DFT results

Within r²SCAN+U, Fe2Si2O5(OH)4 (P1) is found to have a maximum local moment m_max of 4.03 μB, a magnetisation μ0M of 0.00 T and an energy change from FM to the most stable non-FM ordering of -5 meV per magnetic atom.

Within DFT-r2SCAN, LaPtSn (Cmc21) is found to have a mean atomic volume of 24.8 Å³/atom. Experiment gives LaPtSn (Pnma) a volume of 23.63 Å³/atom (diffraction).